Simulation summary

When Ni₄CaSrF₁₂ in #12 (+2% isotropic strain within the (001) plane) is calculated with HSE06, the cell length a is 11.66 angstrom, the cell parameter along the b axis is 9.287 angstrom, the c lattice constant is 5.167 angstrom, the density is 3.967 g/cc, the average nearest-neighbour interatomic distance is 2.050 angstrom and the shortest center-to-vertex distance in the F coordination polyhedron is 1.998 angstrom. When Sn₂Au₂CuAg in #71 (uniaxial strain ε = -1% along [100]) is calculated with r2SCAN, the cell length a is 3.993 angstrom, the cell parameter along the b axis is 4.233 angstrom, the c lattice constant is 13.61 angstrom, the density is 11.58 g/cc, the average nearest-neighbour interatomic distance is 2.746 angstrom and the shortest center-to-vertex distance in the Cu coordination polyhedron is 2.723 angstrom. We ran r2SCAN on NaUO4 in R-3m (+3.6% biaxial strain in the (0001) plane) and found that its cell length a is 4.122 angstrom, its c lattice constant is 16.87 angstrom, its density is 6.522 g/cc, its average nearest-neighbour interatomic distance is 2.140 angstrom, its shortest center-to-vertex distance in the O coordination polyhedron is 1.834 angstrom and its longest O–neighbour distance in the first coordination sphere is 2.387 angstrom. Measurements on unstrained NaUO4 (R-3m) find a = 3.954, c = 17.66 Å (diffraction). When Th3P4-type U₃Sb₄ is calculated with PBEsol, the cell length a is 8.954 angstrom, the density is 11.12 g/cc, the average nearest-neighbour interatomic distance is 3.064 angstrom, the shortest center-to-vertex distance in the U coordination polyhedron is 3.064 angstrom and the longest U–neighbour distance in the first coordination sphere is 3.134 angstrom. As measured, U3Sb4 (I-43d) has a = 9.113 Å. We ran r2SCAN on Ni₂RhFe in #123 and found that its cell length a is 3.595 angstrom, its c lattice constant is 3.681 angstrom, its density is 9.638 g/cc and its average nearest-neighbour interatomic distance is 2.542 angstrom. We ran r2SCAN on Al₄NAs₃ in #38 (at p = 2 GPa) and found that its cell length a is 3.749 angstrom, its cell parameter along the b axis is 7.556 angstrom, its c lattice constant is 10.58 angstrom, its density is 3.840 g/cc, its average nearest-neighbour interatomic distance is 2.174 angstrom and its shortest center-to-vertex distance in the Al coordination polyhedron is 1.962 angstrom. When Ti₂HfTe₆ in #162 (+1.2% isotropic strain within the (0001) plane) is calculated with r²SCAN+D3(BJ), the cell length a is 6.748 angstrom, the c lattice constant is 6.550 angstrom, the density is 6.685 g/cc, the average nearest-neighbour interatomic distance is 2.798 angstrom, the shortest center-to-vertex distance in the Hf coordination polyhedron is 2.856 angstrom and the longest Hf–neighbour distance in the first coordination sphere is 2.856 angstrom. When CH₄N₂Se in #18 (at p = 2 GPa) is calculated with HSE06+D3, the cell length a is 3.815 angstrom, the cell parameter along the b axis is 7.802 angstrom, the c lattice constant is 5.589 angstrom, the density is 2.456 g/cc, the average nearest-neighbour interatomic distance is 1.157 angstrom and the shortest center-to-vertex distance in the H coordination polyhedron is 1.014 angstrom. When C16H8Br8GaS4Se8 in C2/c (+1% uniaxial strain along [001]) is calculated with r²SCAN+D3(BJ), the cell length a is 38.39 angstrom, the cell parameter along the b axis is 7.139 angstrom, the c lattice constant is 13.17 angstrom, the density is 3.259 g/cc, the average nearest-neighbour interatomic distance is 1.566 angstrom and the shortest center-to-vertex distance in the C coordination polyhedron is 1.089 angstrom. As measured, C16H8Br8GaS4Se8 (C2/c) has a = 38.506, b = 7.214, c = 13.084 Å (293 K, X-ray diffraction, on the paper's own axes). We ran PBEsol on Ir₅Cr in #65 (uud state) and found that its cell length a is 3.792 angstrom, its cell parameter along the b axis is 11.35 angstrom, its c lattice constant is 3.802 angstrom, its density is 20.57 g/cc and its average nearest-neighbour interatomic distance is 2.638 angstrom. We ran HSE06 on pyrochlore indium disilicate (at p = 10 GPa) and found that its cell length a is 9.308 angstrom, its density is 6.552 g/cc, its average nearest-neighbour interatomic distance is 1.840 angstrom, its shortest center-to-vertex distance in the Si coordination polyhedron is 1.775 angstrom, its longest Si–neighbour distance in the first coordination sphere is 1.775 angstrom and its (V − V0)/V0 is -3.464 %. When In2Si2O7 (C2/m) at ambient pressure is measured, the density is 5.112 g/cm³. When In2Si2O7 (Fd-3m) at ambient pressure is measured, a = 9.413 Å (powder, X-ray diffraction). We ran r2SCAN on Ag₃AsO₃ in #161 (+1.5% isotropic strain within the (0001) plane) and found that its cell length a is 8.190 angstrom, its c lattice constant is 10.40 angstrom, its density is 7.365 g/cc, its average nearest-neighbour interatomic distance is 1.979 angstrom, its shortest center-to-vertex distance in the Ag coordination polyhedron is 2.268 angstrom and its longest Ag–neighbour distance in the first coordination sphere is 2.563 angstrom. We ran r²SCAN+D3(BJ) on Bi3SbS2Te4 in R3m and found that its cell length a is 4.230 angstrom, its c lattice constant is 60.25 angstrom, its density is 7.059 g/cc and its average nearest-neighbour interatomic distance is 2.970 angstrom. We ran PBEsol on Bi₂ZnK₂Cs₂ in #166 and found that its cell length a is 6.312 angstrom, its c lattice constant is 28.87 angstrom, its density is 4.138 g/cc and its average nearest-neighbour interatomic distance is 3.186 angstrom. When SnGe₄SeTe₄ in #139 is calculated with r2SCAN, the cell length a is 4.227 angstrom, the c lattice constant is 29.96 angstrom, the density is 6.195 g/cc and the average nearest-neighbour interatomic distance is 2.954 angstrom. We ran HSE06 on Be₅Hg₃S₇Se in #156 and found that its cell length a is 3.685 angstrom, its c lattice constant is 25.21 angstrom, its density is 5.321 g/cc, its average nearest-neighbour interatomic distance is 2.200 angstrom, its shortest center-to-vertex distance in the Hg coordination polyhedron is 2.449 angstrom and its longest Hg–neighbour distance in the first coordination sphere is 2.515 angstrom. When CaRu2S5O in Cm is calculated with r2SCAN, the cell length a is 6.311 angstrom, the cell parameter along the b axis is 10.62 angstrom, the c lattice constant is 4.485 angstrom, the density is 4.627 g/cc, the average nearest-neighbour interatomic distance is 2.149 angstrom and the conventional-cell β is 92.11 °. When C₁₄H₁₈Br₂At₂N₂ in #2 is calculated with r2SCAN, the cell length a is 7.734 angstrom, the cell parameter along the b axis is 8.406 angstrom, the c lattice constant is 8.750 angstrom, the density is 2.605 g/cc, the average nearest-neighbour interatomic distance is 1.297 angstrom and the shortest center-to-vertex distance in the N coordination polyhedron is 1.352 angstrom. When AuSbAs in P213 (at 1 GPa) is calculated with r2SCAN, the cell length a is 6.469 angstrom, the density is 9.660 g/cc, the average nearest-neighbour interatomic distance is 2.644 angstrom, the shortest center-to-vertex distance in the Au coordination polyhedron is 2.635 angstrom, the longest Au–neighbour distance in the first coordination sphere is 2.758 angstrom and the (V − V0)/V0 is -1.067 %. When TaZr₂Hf₃N₆ in #156 is calculated with r2SCAN, the cell length a is 3.123 angstrom, the c lattice constant is 16.42 angstrom, the density is 11.77 g/cc and the average nearest-neighbour interatomic distance is 2.242 angstrom. We ran HSE06 on Mg₂BaAs₂O₈ in #148 and found that its cell length a is 5.001 angstrom, its c lattice constant is 23.86 angstrom, its density is 4.469 g/cc and its average nearest-neighbour interatomic distance is 1.843 angstrom. When FeLa₂MgO₆ in #12 is calculated with r2SCAN, the cell length a is 9.415 angstrom, the cell parameter along the b axis is 5.430 angstrom, the c lattice constant is 5.505 angstrom, the density is 6.565 g/cc, the average nearest-neighbour interatomic distance is 2.003 angstrom and the conventional-cell β is 125.3 °. When Al₂Rh₃Fe in #123 (-0.8% isotropic strain within the (001) plane) is calculated with PBEsol, the cell length a is 2.931 angstrom, the c lattice constant is 9.057 angstrom, the density is 8.933 g/cc, the average nearest-neighbour interatomic distance is 2.551 angstrom, the shortest center-to-vertex distance in the Al coordination polyhedron is 2.538 angstrom and the longest Al–neighbour distance in the first coordination sphere is 2.571 angstrom. We ran r2SCAN on LaIrZn in P-62m and found that its cell length a is 7.299 angstrom, its c lattice constant is 4.066 angstrom, its density is 10.53 g/cc and its average nearest-neighbour interatomic distance is 2.811 angstrom. When CoMo₂B₂ in #71 is calculated with r2SCAN, the cell length a is 3.157 angstrom, the cell parameter along the b axis is 4.543 angstrom, the c lattice constant is 7.083 angstrom, the density is 8.906 g/cc and the average nearest-neighbour interatomic distance is 2.089 angstrom. Measurements on it find a = 3.166, b = 4.568, c = 7.091 Å (powder XRD, on the paper's own axes). When Cu₃Sr₂O₅ in #65 (+1% isotropic strain within the (010) plane) is calculated with r2SCAN, the cell length a is 3.955 angstrom, the cell parameter along the b axis is 19.19 angstrom, the c lattice constant is 3.508 angstrom, the density is 5.561 g/cc, the average nearest-neighbour interatomic distance is 2.044 angstrom and the shortest center-to-vertex distance in the Sr coordination polyhedron is 2.618 angstrom. Experiment gives Cu3Sr2O5 (Cmmm) a = 3.929 Å (290 K, powder X-ray diffraction, on the paper's own axes). When PbTi2SnO6 in Fm-3m (at 8 GPa) is calculated with HSE06, the cell length a is 7.731 angstrom, the density is 7.441 g/cc, the average nearest-neighbour interatomic distance is 2.093 angstrom, the shortest center-to-vertex distance in the O coordination polyhedron is 1.933 angstrom, the longest O–neighbour distance in the first coordination sphere is 1.933 angstrom and the (V − V0)/V0 is -3.678 %. We ran r2SCAN on Pt₃Te₂ in #155 and found that its cell length a is 6.755 angstrom, its c lattice constant is 8.078 angstrom, its density is 13.12 g/cc, its average nearest-neighbour interatomic distance is 2.657 angstrom, its shortest center-to-vertex distance in the Te coordination polyhedron is 2.657 angstrom and its longest Te–neighbour distance in the first coordination sphere is 2.722 angstrom. When Sn₂Nb in #70 (at p = 4 GPa) is calculated with r2SCAN, the cell length a is 5.616 angstrom, the cell parameter along the b axis is 9.783 angstrom, the c lattice constant is 18.98 angstrom, the density is 8.414 g/cc, the average nearest-neighbour interatomic distance is 2.862 angstrom and the shortest center-to-vertex distance in the Sn coordination polyhedron is 2.839 angstrom. In the lab, Sn2Nb (Fddd) shows a = 5.648, b = 9.86, c = 19.127 Å (diffraction, on the paper's own axes). In the lab, Sn2Nb (Fddd) at ambient pressure shows a density of 8.08 g/cm³. When FeLu₂As₂ in #36 is calculated with PBE, the cell length a is 4.147 angstrom, the cell parameter along the b axis is 7.222 angstrom and the c lattice constant is 13.08 angstrom. We ran PBEsol on NaO₂I in #15 and found that its cell length a is 6.657 angstrom, its cell parameter along the b axis is 6.578 angstrom, its c lattice constant is 6.752 angstrom, its density is 4.672 g/cc, its average nearest-neighbour interatomic distance is 2.026 angstrom and its conventional-cell β is 119.0 °. When Sn₆AuNi in #148 is calculated with r2SCAN, the cell length a is 6.406 angstrom, the c lattice constant is 16.20 angstrom, the density is 8.375 g/cc and the average nearest-neighbour interatomic distance is 2.569 angstrom.